Calculated properties

* BaSr₈MgLa₂ (Imm2): HSE06 computed E_g 0.00 eV
* Rh₂In₃(0001) surface (P-3m1), 5.5 Å thick film: r2SCAN+SOC computed E_g 0.00 eV
* fluorite-type cobalt disilicide (Fm-3m): HSE06 computed E_g 0.00 eV
* KGdS₂(11-20) surface (R-3m), 4.0 Å thick film: PBEsol+SOC computed E_g 1.98 eV; vs measured: KGdS2 (R-3m): optical gap = 3.76 eV (at room temperature, from photoluminescence excitation spectra, on an Eu-doped single crystal)